Compound  Symmetry  Method  Result  measured
calcium thorium fluoride CaThF₆  I2₁3  r²SCAN  ΔE_f -4.3 eV/atom  -
rubidium hafnium sulfide RbHfS₂  P6₃/mmc  r²SCAN+rVV10  volume per atom 23 Å³/atom  -
baddeleyite-type NbON  P21/c  r²SCAN  volume per atom 11 Å³/atom  volume = 10.65 Å³/atom (diffraction)
K2UO4  Pbam  r²SCAN, from the elastic constants  longitudinal sound velocity v_l (polycrystalline average) 4.26 km s⁻¹; S-wave velocity V_S of the polycrystalline aggregate 2.35 km s⁻¹; θ_D from the elastic constants C_ij 286 K  -